Calculated properties

* As1 Be1 Li1 (#129): r²SCAN + SOC intrinsic electrical conductivity divided by the relaxation time at 900 K 0.0023 ×10¹⁸ per Ω m s
* N2 Sr1 Zr1 (#166), electrons in the conduction band: r²SCAN + SOC (remark: The undoped crystal's own electrons and holes change the coefficient by 10 μV/K or more up to 10¹⁸ per cm³ at 600 K and up to 10¹⁹ at 900 K, and the second set's often at heavier doping and lower temperature too. Those values hang on the gap, and on giving electrons and holes the same relaxation time. r2SCAN usually makes a gap too narrow. HSE06 gives these bands a gap of 1.15 eV) thermoelectric power at 600 K and a carrier density of 1e+18 cm⁻³ -538 μV/K, thermoelectric power at 600 K and a carrier density of 1e+19 cm⁻³ -356 μV/K, thermoelectric power at 600 K and a carrier density of 1e+20 cm⁻³ -172 μV/K, thermoelectric power at 600 K and a carrier density of 1e+21 cm⁻³ -52 μV/K
* Ca6 Ga1 N5 (#193), calculated at 600 K: r2SCAN meta-GGA cubic-to-harmonic force ratio in percent at classical thermal displacements 24, four-phonon percentage of the total scattering rate of heat-carrying phonons 26, coherence contribution to lattice thermal conductivity in percent 34
* Cs1 K1 Li12 Na2 O16 Si4 (#87), valence-band holes: HSE06 + SOC thermoelectric power at 600 K and a carrier density of 1e+18 cm⁻³ 775 μV/K, thermoelectric power at 600 K and a carrier density of 1e+19 cm⁻³ 577 μV/K, thermoelectric power at 600 K and a carrier density of 1e+20 cm⁻³ 379 μV/K, thermoelectric power at 600 K and a carrier density of 1e+21 cm⁻³ 184 μV/K
* Bi3 In1 Se6 (#160): r²SCAN + SOC (remark: The undoped crystal's own electrons and holes change the coefficient by 10 μV/K or more up to 10¹⁸ per cm³ at 300 K, up to 10¹⁹ at 600 K and up to 10²⁰ at 900 K, and the second set's often at heavier doping and lower temperature too. Those values, of which some even have their sign reversed, hang on the gap, and on giving electrons and holes the same relaxation time. r2SCAN usually makes a gap too narrow. HSE06 gives these bands a gap of 0.30 eV) number density of carriers of each sign without doping at room temperature 8.3e+16 cm^-3, number density of carriers of each sign without doping at 600 K 1.9e+18 cm^-3, number density of carriers of each sign without doping at 900 K 8.6e+18 cm^-3
* BaYAgSe2S (Cmcm): r²SCAN+rVV10 Ag–S nearest-neighbor distance 2.54 Å, Ag–Se nearest-neighbor distance 2.60 Å, Y–S nearest-neighbor distance 2.80 Å, Ba–S nearest-neighbor distance 3.15 Å
* Hg3CdTe4 (Pmn21): r²SCAN+rVV10 V/N 35 A^3/atom
* In1 Ir1 Li2 (#216), valence-band holes: HSE06 + SOC thermoelectric power at room temperature and a carrier density of 1e+18 cm⁻³ -4 μV/K, thermoelectric power at room temperature and a carrier density of 1e+19 cm⁻³ -4 μV/K, thermoelectric power at room temperature and a carrier density of 1e+20 cm⁻³ -4 μV/K, thermoelectric power at room temperature and a carrier density of 1e+21 cm⁻³ -4 μV/K
* Bi2 O6 Pd1 Zn1 (#146), electrons in the conduction band: HSE06 + SOC (S²σ/τ)_max at room temperature 9.5 ×10¹⁰ W/(m K² s), (S²σ/τ)_max at T = 600 K 25 ×10¹⁰ W/(m K² s), (S²σ/τ)_max at T = 900 K 41 ×10¹⁰ W/(m K² s)
* In1 Mg1 O4 Rh1 (#91): r2SCAN meta-GGA highest phonon frequency ω_max 679 1/cm, highest long-wavelength LO phonon frequency ωLO 679 1/cm, phonon band center 377 1/cm, θD (from mean phonon frequency) 724 K, maximum phonon gap width Δω_max 29 1/cm, zero-point energy 70.2 meV per atom
* Ag2 O4 S1 (#121), valence-band holes: r²SCAN + SOC thermoelectric power at 900 K and a carrier density of 1e+18 cm⁻³ 662 μV/K, thermoelectric power at 900 K and a carrier density of 1e+19 cm⁻³ 466 μV/K, thermoelectric power at 900 K and a carrier density of 1e+20 cm⁻³ 272 μV/K, thermoelectric power at 900 K and a carrier density of 1e+21 cm⁻³ 110 μV/K
* Cu1 La2 O6 Pd1 (#14): PBEsol+U strongest IR peak position 571 1/cm, IR intensity of the most intense mode 1181 km/mol, infrared intensity sum 7705 km/mol, ωLO,max 624 1/cm
* Cl1 O4 Y3 (#63): r2SCAN meta-GGA highest phonon frequency ω_max 660 1/cm, highest long-wavelength LO phonon frequency ωLO 647 1/cm, phonon band center 298 1/cm, θD (from mean phonon frequency) 571 K, maximum phonon gap width Δω_max 0 1/cm, zero-point energy 55.3 meV per atom
* SnAs4Se7 (P-3m1): HSE06 + SOC undoped a-axis Seebeck coefficient at room temperature -279 μV/K, undoped a-axis Seebeck coefficient at 600 K -169 μV/K, undoped a-axis Seebeck coefficient at 900 K -131 μV/K
* Ag1 In1 Se1 Te1 (#9): r²SCAN+rVV10 vibrational free energy at 50 K 19 meV per atom, vibrational free energy at 100 K 10 meV per atom, vibrational free energy at 200 K -21 meV per atom, vibrational free energy at 298 K -63 meV per atom, vibrational free energy at 600 K -237 meV per atom, vibrational free energy at 1000 K -527 meV per atom
* Mn2TiS4 (Cm): r2SCAN meta-GGA (remark: may be too low, without LO-TO splitting) highest phonon frequency ω_max 368 1/cm
* Cr1 F5 Mn1 (#15): r²SCAN+U and HSE06 optical dielectric constant 2.42, vibrational part of the static dielectric constant 4.83, optical refractive index 1.56, birefringence Δn 0.083, electronic zero-frequency reflectivity R(0) 0.047, electronic contribution to the polarizability 6.94 Å³ per formula unit
* Ba6Mn5O15 (R32): r²SCAN+U and HSE06 largest thickness-shear coupling k² 1.0 %, max. e31,f (clamped film) 0.36 C/m2, (e31,f²/ε)_max 0.98 GPa
* O4 Ti1 Zn2 (#95): r2SCAN meta-GGA largest thickness-shear coupling k² 0.0 %, max. e31,f (clamped film) 0.03 C/m2, (e31,f²/ε)_max 0 GPa
* Co2Pd2AsP (P4mm): r2SCAN meta-GGA resistivity ρa at room temperature 27 micro-ohm cm, electrical resistivity along the c axis at room temperature 28 micro-ohm cm
* Be1 F3 H4 N1 (#14): r²SCAN+rVV10 spontaneous polarization 0.0 μC/cm2
* Cu2 Se2 Si1 Te2 Zn1 (#5), valence-band holes: HSE06 + SOC maximum S²σ/τ at room temperature for abs(S) ≥ 100 μV/K 6.3 ×10¹⁰ W/(m K² s), maximum S²σ/τ at 600 K for abs(S) ≥ 100 μV/K 28 ×10¹⁰ W/(m K² s)
* Cu1 Lu1 Sn1 (#186), electrons in the conduction band: HSE06 + SOC (S²σ/τ)_max at room temperature 1.1 ×10¹⁰ W/(m K² s), (S²σ/τ)_max at T = 600 K 4.6 ×10¹⁰ W/(m K² s), (S²σ/τ)_max at T = 900 K 10 ×10¹⁰ W/(m K² s)
* F2 Ni1 S6 (#12): r²SCAN+rVV10 RMS atomic displacement (Ni, a axis, 298 K) 0.112 Å, rms vibrational amplitude of Ni in the b direction at 298 K 0.124 Å, square root of the c-axis mean-square displacement (MSD) of Ni at 298 K 0.158 Å, RMS atomic displacement (S, a axis, 298 K) 0.123 Å, rms vibrational amplitude of S in the b direction at 298 K 0.133 Å, square root of the c-axis mean-square displacement (MSD) of S at 298 K 0.151 Å
* 21H-SiC (P3m1), electrons: r²SCAN + SOC thermoelectric power at 600 K and a carrier density of 1e+18 cm⁻³ -497 μV/K, thermoelectric power at 600 K and a carrier density of 1e+19 cm⁻³ -298 μV/K, thermoelectric power at 600 K and a carrier density of 1e+20 cm⁻³ -107 μV/K
* As1 Lu1 Pd1 (#189): HSE06 + SOC number density of carriers of each sign without doping at room temperature 1.5e+20 cm^-3, number density of carriers of each sign without doping at 600 K 2.1e+20 cm^-3, number density of carriers of each sign without doping at 900 K 3e+20 cm^-3
* Ba1 O4 P1 Rb1 (#62): r2SCAN meta-GGA calculated band-gap energy 6.0 eV
* O6 Te1 Ti1 Zn1 (#163), electrons in the conduction band: HSE06 + SOC thermoelectric power at 900 K and a carrier density of 1e+18 cm⁻³ -710 μV/K, thermoelectric power at 900 K and a carrier density of 1e+19 cm⁻³ -512 μV/K, thermoelectric power at 900 K and a carrier density of 1e+20 cm⁻³ -316 μV/K, thermoelectric power at 900 K and a carrier density of 1e+21 cm⁻³ -135 μV/K
* brownmillerite Ca2FeGaO5: r²SCAN+U V/N 12 A^3/atom [measured: volume 12.31 Å³/atom (diffraction)]
* Na1 P2 (#12), calculated at 300 K: r2SCAN meta-GGA 50% thermal conductivity accumulation frequency at 100 nm grain size 100 1/cm, 90% thermal conductivity accumulation frequency at 100 nm grain size 459 1/cm
* Ba1 Ga1 La1 O4 (#19), electrons in the conduction band: r²SCAN + SOC (S²σ/τ)_max at room temperature 8.7 ×10¹⁰ W/(m K² s), (S²σ/τ)_max at T = 600 K 19 ×10¹⁰ W/(m K² s), (S²σ/τ)_max at T = 900 K 23 ×10¹⁰ W/(m K² s)
* Ag2 Al2 S1 Te3 (#5): r2SCAN meta-GGA NLO coefficient d_powder 23.6 pm/V, maximum second-order NLO coefficient d for co-polarized fundamental and SH waves 37.3 pm/V, Miller coefficient 0.104 pm/V